formula, space group, system, method, remark, result, measured
PtYCd₂, "Cmcm, #63", -, PET-OMat-S (machine-learned potential), -, formation energy -0.65 eV per atom, -
C₇H₄Br₂O, "P2₁/m, #11", biaxially strained by +1.5% in the (010) plane, r²SCAN, -, calculated band gap 2.22 eV, -
ScAlBr6, Fm-3m, on the lattice of ScGaBr6, HSE, doubtful, hole mass (harmonic mean over directions) 1.005 m_e, -
NiPd2CuSn4, C2/m, -, GGA-PBEsol, -, density of states within about 0.2 eV of the Fermi level 0.464 states/eV per atom, -
Ag₃Ti, "I4/mmm, #139", -, EAM (force field), -, bulk modulus 108 GPa, -
alpha-Cu₂BaSe₂, -, biaxially strained by +3% in the (001) plane, GGA-PBEsol, -, calculated smallest direct gap 0.555 eV, "Cu2BaSe2 (Pnma): optical gap = 1.8 eV (roughly, at room temperature, by optical transmission and diffuse reflectance, on a polycrystal)"
C6H2B2Cl2Se4, P-1, -3% biaxial strain in the (001) plane, HSE06+D3(BJ), doubtful, hole mass (harmonic mean over directions) 2.036 m_e, -
Bi₂FeSrO₆, "R3, #146", +2% uniaxial strain parallel to [0001], HSE, -, calculated band gap 0.34 eV, -
CdPb₅Se₃Te₃, "P3m1, #156", biaxially strained by -3% in the (112̄0) plane, HSE, -, lattice constant a 4.372 Å; lattice constant c 21.01 Å; density 8.189 g/cm³; mean distance to the nearest neighbour 2.964 Å; shortest distance from Pb to its first shell of neighbours 2.929 Å; longest distance from Pb to its first shell of neighbours 3.263 Å, -
SnWS₂Se₂, "R3m, #160", under 4.5 GPa, r²SCAN+rVV10, -, calculated band gap 0.00 eV, -
Ga₂Cr₂SeS₅, "Cm, #8", AFM stacking of FM (001) layers, HSE, -, calculated smallest direct gap 2.408 eV; largest spin moment on one atom 3.084 μB, -
Al₃CoY₃Si₂, "P6̄2m, #189", -, GGA-PBEsol, -, density of states within about 0.2 eV of the Fermi level 0.273 states/eV per atom, -
LaBiAl2O6, P4/mmm, on the lattice of LaLuAl2O6, HSE06+BSE, -, refractive index at 589 nm with excitons 2.453, -
SeOCl2, P21/m, at 2 GPa, HLE17, -, onset of strong absorption (10 per μm) 3.434 eV; reflectance at 589 nm 15.38 %; refractive index at 589 nm 2.290; extinction coefficient at 589 nm 0.000; refractive index at 193 nm 1.332; extinction coefficient at 193 nm 0.359, -
GaHg₂LiTe₄, "I4̄, #82", -, MACE-MPA-0 (machine-learned potential), -, shear modulus (Hill average) 11.80 GPa; Young's modulus (Hill average) 30.75 GPa; elastic constant C11 36.00 GPa; elastic constant C12 20.97 GPa; elastic constant C13 21.05 GPa; elastic constant C33 35.30 GPa, -
Mn₆Si, "R3̄m, #166", -, HSE, "doubtful: the run may have ended in a false, metastable or unconverged electronic or spin state", formation energy 0.17 eV per atom, -
LuZn₂SbO₆, "C2/m, #12", -, GGA-PBEsol, -, volume 11.7 Å³ per atom, -
Sn₂Mn₃Se₂, "R3̄m, #166", nonmagnetic calculation, r²SCAN, -, density of states within about 0.4 eV of the Fermi level 1.341 states/eV per atom, -
PtPd₅La₂Si, "Cm, #8", -, r²SCAN, -, density 10.18 g/cm³; mean distance to the nearest neighbour 2.547 Å; lattice constant a 10.04 Å; lattice constant b 5.818 Å; lattice constant c 6.649 Å; β of the conventional cell 119.8 °, -
Ga₂Hf₃, "P4/mbm, #127", cell parameters taken from Hf₃Si₂, r²SCAN+SOC, -, density of states within about 0.2 eV of the Fermi level 0.986 states/eV per atom, -
GaZnNi₂Y₄, "R3̄m, #166", -, GGA-PBEsol, -, volume 20.3 Å³ per atom, -
LuFeC2, P4/nmm, -, r²SCAN, -, density 9.552 g/cm³; mean distance to the nearest neighbour 1.814 Å; lattice constant a 3.411 Å; lattice constant c 7.616 Å; mean distance from the Fe site to its 4 nearest neighbours 2.142 Å, -
WY₆Se₁₂, "R3̄, #148", -, r²SCAN, -, hole mass (harmonic mean over directions) 0.462 m_e, -
GaNaTe₂, "R3̄m, #166", -, GGA-PBEsol, -, formation energy -0.44 eV per atom, -